DFT (PBEsol) run on full-Heusler Co2FeAl, -1.2% uniaxial strain along [001] (remark: without LO-TO splitting) finished: highest zone-center phonon frequency = 365 cm⁻¹
HSE06 hybrid DFT run on MgZnSe2 in P-4m2, +2.25% shear strain between [100] and [001] finished: theoretical band gap = 2.85 eV
DFT-LDA run on HgPbSe2 in P-4m2, +3% biaxial strain in the (110) plane, other dimensions held finished: energy relative to the unstrained cell = 16.32 meV/atom, mean in-plane stress, positive in tension = 2.531 GPa
AM05 run on ScZrTe in P4/nmm finished: density of states within about 0.2 eV of the Fermi level = 0.663 states/eV per atom
HSE12s run on hexagonal InFeO3, at 12 GPa (remark: not the ground state; without LO-TO splitting) finished: highest zone-center phonon frequency = 749 cm⁻¹
r2SCAN meta-GGA run on Ge5SSe3Te in R3m, at 3 GPa finished: volume = 22.2 Å³ per atom
HISS run on IrCuAl2 in Fm-3m (remark: without LO-TO splitting) finished: highest zone-center phonon frequency = 323 cm⁻¹
evGW0@r2SCAN run on GaAlSeS in P3m1, -1% biaxial strain in the (0001) plane finished: theoretical band gap = 2.48 eV
r2SCAN meta-GGA run on Ca4Cu3AuGa2 in Cm, +2% biaxial strain in the (001) plane (remark: without LO-TO splitting) finished: highest zone-center phonon frequency = 203 cm⁻¹
DFT-LDA run on TiTeSe2S2 in P-1, +2.4% biaxial strain in the (100) plane finished: volume = 22.9 Å³ per atom
HSE06 hybrid DFT run on HfTaGe in Fmmm finished: theoretical band gap = 0.00 eV
SevenNet-0+D3(BJ) (machine-learned potential) run on Bi3AsO4F4 in P1 finished: lowest optical phonon at the zone centre (negative if imaginary) = 53.51 cm⁻¹
DFT (PBEsol) run on TaNbCo4Al6 in I4/mmm, +1% biaxial strain in the (100) plane (remark: without LO-TO splitting) finished: highest zone-center phonon frequency = 385 cm⁻¹
r2SCAN meta-GGA run on Ti2GeC in R3m finished: density = 5.615 g/cm³, mean distance to the nearest neighbour = 2.271 Å, lattice constant a = 3.066 Å, lattice constant c = 19.66 Å, mean distance from the Ge site to its 13 nearest neighbours = 2.944 Å [experiment: Ti2GeC (P63/mmc): density 5.68 g/cm³ (theoretical density from lattice parameters)]
r2SCAN+D3(BJ) run on SrCaS2 in P4/mmm, +3% biaxial strain in the (001) plane finished: energy relative to the unstrained cell = 18.43 meV/atom, mean in-plane stress, positive in tension = 3.723 GPa
DFT (PBEsol) run on TiGe3C4 in P3m1 (remark: doubtful) finished: mean lattice thermal conductivity at 300 K = 109.1 W/(m K), lattice thermal conductivity along the c axis at 300 K = 64.11 W/(m K)
r2SCAN meta-GGA run on La3CuAl3Si2 in P-62m finished: density = 5.140 g/cm³, mean distance to the nearest neighbour = 2.837 Å, lattice constant a = 7.243 Å, lattice constant c = 4.390 Å, mean distance from the Cu site to its 9 nearest neighbours = 2.805 Å
r2SCAN+rVV10 run on PtAl in C2/m finished: formation energy = -1.02 eV per atom [experiment: PtAl (P213): formation enthalpy -47.95 kcal/mol (298 K)]
MS2 run on La2PtPdP2 in P-6m2 finished: theoretical band gap = 0.00 eV
r2SCAN meta-GGA run on SrCaAg2Cu2Si4 in C222 finished: volume = 18.2 Å³ per atom
HSE06 hybrid DFT run on Hf5Ag in P4/mmm finished: bulk modulus = 107 GPa
SevenNet-l3i5+D3(BJ) (machine-learned potential) run on HfS2 in R-3m, -0.5% uniaxial strain along [0001] finished: energy relative to the unstrained cell = 0.094 meV/atom, uniaxial stress, positive in tension = -0.265 GPa
DFT-LDA run on Sn2Ge3 in Imma finished: formation energy = 0.06 eV per atom
DFT (PBEsol) run on CrSnS2 in R-3m (remark: not the ground state) finished: lattice constant a = 3.401 Å, lattice constant c = 24.18 Å, density = 4.830 g/cm³, mean distance to the nearest neighbour = 2.445 Å
HSE06 hybrid DFT run on tetragonal Fe2B finished: lowest optical phonon at the zone centre (negative if imaginary) = -134.8 cm⁻¹
MACE-MPA-0 (machine-learned potential) run on YInSe3 in Pnma finished: volume = 25.9 Å³ per atom
DFT (PBEsol) run on SrCuBiF in P4/nmm finished: volume = 21.2 Å³ per atom
MACE-MPA-0 (machine-learned potential) run on Cu2ZrTe3 in C2/m (remark: without LO-TO splitting) finished: highest zone-center phonon frequency = 202 cm⁻¹
r2SCAN meta-GGA run on SiO2 in I-42d finished: volume = 14.9 Å³ per atom [experiment: SiO2 (P3221): volume 12.54 Å³/atom (diffraction)]
DFT (PBEsol) run on La4O in Pm-3m finished: density of states within about 0.2 eV of the Fermi level = 1.059 states/eV per atom
DFT-LDA run on Sc4As3S in Cmmm (remark: doubtful: it includes the strain energy of another functional's geometry) finished: formation energy = -1.70 eV per atom
PBEsol+DMFT run on Ta5Ru in C2/m, +3% uniaxial strain along [010] finished: theoretical band gap = 0.00 eV